Simulation summary

We ran DFT-PBE on the (0001) facet of ilmenite ZnSnO₃ (d_slab = 19.1 Å) and found that its mean distance to the nearest neighbour is 2.025 Å, its distance between the film's outermost nuclei is 16.95 Å and its shortest distance between two atoms is 1.909 Å.

We ran MACE-MPA-0 (machine-learned potential) on Fe3NiAsP (space group Pmn21) and found that its formation energy is -0.31 eV per atom.

We ran MACE-MPA-0 (machine-learned potential) on the neutral point defect V_O (site 4 of 4) in HfSn₃O₈ (space group P2/m) (relative to the pure elements, supercell of 24 atoms) and found that its formation energy is 4.43 eV.

When the (001) facet of IrCoSi₂ (space group P2₁) (d_slab = 4.6 Å) is calculated with DFT-PBEsol, the mean distance to the nearest neighbour is 2.312 Å, the distance between the film's outermost nuclei is 2.846 Å and the shortest distance between two atoms is 2.266 Å.

When an isolated sheet of vulcanite (CuTe) (3-layer stack) is calculated with PBE+D3(BJ), the mean distance to the nearest neighbour is 2.591 Å, the height between the outermost atoms is 17.51 Å and the mean spacing of the layers is 6.805 Å.

We ran HSE06@PBE on the (112̄0) facet of YInN₂ (space group R3̄m) (d_slab = 6.9 Å) and found that its calculated smallest direct gap is 1.114 eV.

We ran MACE-MPA-0 (machine-learned potential) on the (112̄0) facet of 3R-LaCuO₂ (d_slab = 7.7 Å) and found that its surface energy is 0.76 J/m².

When the (112̄0) facet of ferroelectric LiNbO₃ (d_slab = 10.3 Å) is calculated with DFT-PBE, the electron affinity is 3.75 eV. In experiments on LiNbO3 (R3c), the electron affinity is 1.5 eV.

We ran vdW-DF on the (11-20) surface of MgZn3O4 (space group P3m1) (4.9 Å film) and found that its calculated smallest direct gap is 2.212 eV. As measured, Mg0.25Zn0.75O (alloy, wurtzite, P63mc) has a band gap of 3.8 eV (film, 300 K, optical absorption).

When the point defect N_O in NaNbO₃ (space group R3c) (x_N = 16.7%) is calculated with DFT-PBE, the lattice constant a is 5.618 Å, the lattice constant c is 13.84 Å, the mean distance from the doped site to its nearest neighbour is 2.027 Å and the change in volume per atom is 1.918 %.

We ran MACE-MPA-0 (machine-learned potential) on In2Al8P5As5 (space group Cm) and found that its shear modulus (Hill average) is 36.32 GPa, its Young's modulus (Hill average) is 95.01 GPa, its highest zone-centre vibration of the computed cell is 418.3 cm⁻¹, its Poisson's ratio (Hill average) is 0.308, its Vickers hardness (empirical estimate) is 5.484 GPa and its longitudinal speed of sound in a polycrystal is 6.096 km/s.

We ran RPBE on the (112̄0) facet of ordered Sr₀.₅Ca₀.₅Br₂ (space group R3̄m) (d_slab = 10.4 Å) and found that its electron affinity is 2.02 eV.

We ran PET-OMAD-S (machine-learned potential) on the (112̄0) facet of TlBi₂ (space group P6/mmm) (d_slab = 11.5 Å) and found that its surface energy is 0.30 J/m².

We ran DFT-r2SCAN on a (0001) slab of WSi₂ (~9 Å thick, outermost Si replaced by As) and found that its work function is 4.15 eV.

When the (100) surface of IrTe2 (space group C2/m) (10.1 Å film) is calculated with optB88-vdW, the surface energy is 0.78 J/m².

We ran DFT-PBE on a (0001) slab of Al (~12 Å thick, outermost Al replaced by Ni) and found that its work function is 4.57 eV.

We ran MACE-MPA-0 (machine-learned potential) on Cu₂NiSn (space group Cmcm) (remark: without LO-TO splitting) and found that its highest zone-center phonon frequency is 206 cm⁻¹.

When the (100) facet of rutile-type RuO₂ (d_slab = 6.7 Å) is calculated with DFT-PBE, the surface energy is 1.41 J/m².

We ran DFT (LDA) on the (112̄0) facet of ordered Sc₀.₅In₀.₅N (space group R3̄m) (d_slab = 14.8 Å) and found that its electron affinity is 3.77 eV.

We ran DFT-PBEsol on HfZr₂TiO₈ (space group I4̄) and found that its density is 6.854 g/cm³, its mean distance to the nearest neighbour is 1.973 Å, its lattice constant a is 5.011 Å, its lattice constant c is 10.36 Å and its mean distance from Ti to its 4 nearest neighbours is 1.854 Å.

We ran DFT-PBE on the (10-10) surface of alpha-NaS (space group P-62m) (11.0 Å film) and found that its ionization potential is 3.58 eV.

We ran DFT-PBE on the point defect Mo_Hf in zinc-blende HfN (1 of 16 replaced) and found that its density of states within about 0.4 eV of the Fermi level is 0.350 states/eV per atom.

When an isolated sheet of PtPdTe₂Se₂ (space group Pm) (2-layer stack) is calculated with optB88-vdW (remark: doubtful), the work function is 5.42 eV.

When the (001) facet of cubic CsO₄Cl (d_slab = 8.1 Å) is calculated with revTPSS, the calculated smallest direct gap is 6.020 eV.

When B1 RbF is calculated with DFT-r2SCAN, the calculated band gap is 6.37 eV. As measured, RbF (Fm-3m) has a band gap of 10.3 eV (rock salt, mostly low-temperature values).

We ran DFT-PBE on the (100) surface of theta-Al2Cu (space group I4/mcm) (6.1 Å film) and found that its work function is 4.51 eV.

We ran DFT-r2SCAN on BaCaTiNbO₆ (space group P4mm) and found that its density of states within about 0.4 eV of the Fermi level is 0.214 states/eV per atom.

We ran LAK on the neutral point defect V_S (site 1 of 4) in TaWS₄ (space group P3̄m1) (cell size N_atoms = 36) and found that its density of states within about 0.4 eV of the Fermi level is 0.250 states/eV per atom.

We ran DFT-r2SCAN on Al2In2PAs2Sb (space group Cmmm) and found that its formation energy is -0.08 eV per atom.

We ran MACE-MPA-0 (machine-learned potential) on CsSrCl₃ (space group Cmcm) (remark: without LO-TO splitting) and found that its highest zone-center phonon frequency is 219 cm⁻¹.

When TiTaO₄ (space group P2₁/c) is calculated with DFT-PBE, the density is 7.056 g/cm³, the mean distance to the nearest neighbour is 2.009 Å, the lattice constant a is 5.646 Å, the lattice constant b is 4.772 Å, the lattice constant c is 5.657 Å and the β of the conventional cell is 115.3 °.

We ran WC on a sheet of TiPtSeS2Te (remark: doubtful) and found that its density of states within about 0.4 eV of the Fermi level is 0.244 states/eV per atom.